First-principles data

| Formula | Symmetry | System | measured | Method | Result |
|---|---|---|---|---|---|
| americium oxybromide | P4/nmm, No. 129 | temperature: 600 K | - | r2SCAN+rVV10 | median speed of heat-carrying phonons along the lowest-κ direction 0.84 km/s; median relaxation time of heat-carrying phonons along the lowest-κ direction 4.8 ps |
| LaAgSb$_{2}$ | P4/nmm, No. 129 | - | Debye temperature = 260 K (layered tetragonal Sb-square-net structure, single crystal, calorimetric, relaxation calorimetry) | r2SCAN+rVV10 | highest phonon frequency ω$_{max}$ 159 cm⁻¹; ⟨ω$_{ph}$⟩ 102 cm⁻¹; θ$_{D}$ (from mean phonon frequency) 196 K; largest phonon band gap 0 cm⁻¹; zero-point energy 19.0 meV per atom; c$_{v}$ at 298 K 0.199 J/g·K |
| Ta$_{2}$Co$_{2}$AlSb | I$\bar{4}$2d, No. 122 | temperature: 600 K | - | DFT-r2SCAN | median phonon MFP for thermal transport 49 nm; κ-weighted median phonon speed 3.0 km/s; median relaxation time τ of the heat carriers 15 ps |
| In2Se3 | Cc | at 300 K | - | r2SCAN+rVV10 | third-order anharmonic force in classically sampled thermal configurations as a percent of the harmonic force 19; percent 4-phonon contribution to τ⁻¹ of heat-carrying phonons 18; Wigner coherence term as a percentage of total κ$_{L}$ 4 |
| alpha-TeO2 | P41212 | holes | - | HSE06+SOC | (PF/τ)_max (300 K) 22 ×10¹⁰ W/(m K² s); (PF/τ)_max (600 K) 41 ×10¹⁰ W/(m K² s); (PF/τ)_max (900 K) 51 ×10¹⁰ W/(m K² s) |
| CH4N3Rb | Pnma | holes | - | HSE06+SOC | (PF/τ)_max (300 K) 7.8 ×10¹⁰ W/(m K² s); (PF/τ)_max (600 K) 18 ×10¹⁰ W/(m K² s); (PF/τ)_max (900 K) 23 ×10¹⁰ W/(m K² s) |
| KLaTe$_{2}$ | R$\bar{3}$m, No. 166 | - | - | r2SCAN+rVV10 and r2SCAN | wavenumber ν̃ of the most intense IR line 113 cm⁻¹; band strength A of the most intense IR absorption 496 km/mol; total infrared absorption intensity 697 km/mol; wavenumber of the highest-lying longitudinal polar phonon 165 cm⁻¹ |
| Sr$_{2}$Zr$_{3}$O$_{8}$ | C2/m, No. 12 | temperature: 300 K | - | DFT-r2SCAN | κ$_{L}$,a 5.3 W/(m·K); lattice thermal conductivity along [010] 6.6 W/(m·K); lattice thermal conductivity along [001] 7.7 W/(m·K) |
| BaSrMn$_{2}$O$_{5}$ | P4/mmm, No. 123 | temperature: 600 K | - | r2SCAN+U | κ$_{L}$,a 4.8 W/(m·K); lattice thermal conductivity along [010] 4.8 W/(m·K); lattice thermal conductivity along [001] 2.8 W/(m·K) |
| K$_{2}$CoSe$_{2}$ | Ibam, No. 72 | - | - | r2SCAN+rVV10 | rms displacement of K along the a axis at 298 K 0.153 Å; r.m.s. amplitude of vibration of potassium parallel to the b axis at 298 K 0.152 Å; K c-axis RMS displacement at 298 K 0.148 Å; rms displacement of Co along the a axis at 298 K 0.123 Å; r.m.s. amplitude of vibration of cobalt parallel to the b axis at 298 K 0.128 Å; Co c-axis RMS displacement at 298 K 0.118 Å |
| Ga4SbAs3 | P-43m | - | - | DFT-r2SCAN | average total dielectric constant (electronic + ionic) 14.8; average polar optical phonon energy ħω_po 34 meV; average phonon energy 21 meV |
| yttrium iron garnet (YIG) | - | - | - | r2SCAN+U and HSE06 | wavenumber of the highest-lying longitudinal polar phonon 715 cm⁻¹ |